Calculated properties

Crystal	Symmetry	System	Theory	Volume [Å³ per atom]	measured
zinc-blende gallium(III) nitride	-	-3% strain applied along the [111] axis	LDA	11.0	unstrained GaN (P63mc): volume = 11.52 Å³/atom (diffraction)
orthorhombic TiCu$_3$	Pmmn, no. 59	-1% strain applied along the [010] axis	EAM (force field)	13.3	-
Zn5SSe4	R3m	-	Stillinger-Weber (force field)	22.2	-
trigonal CV$_2$	P$\bar{3}$m1, no. 164	+1% strain applied along the [0001] axis	HSE06	10.6	unstrained CV2 (Pbcn): volume = 10.99 Å³/atom (diffraction)
orthorhombic PbMgSnTe$_3$	Imm2, no. 44	-	revTPSS	30.9	-
tetragonal TaAl$_4$	I4/m, no. 87	-	r2SCAN+SOC	16.0	-
rhombohedral CsRbK$_2$BeAs$_2$	R3m, no. 160	-	PBEsol	36.8	-
tetragonal Nb$_2$Pd	I4/mcm, no. 140	-	MACE-MPA-0 (machine-learned potential)	17.6	-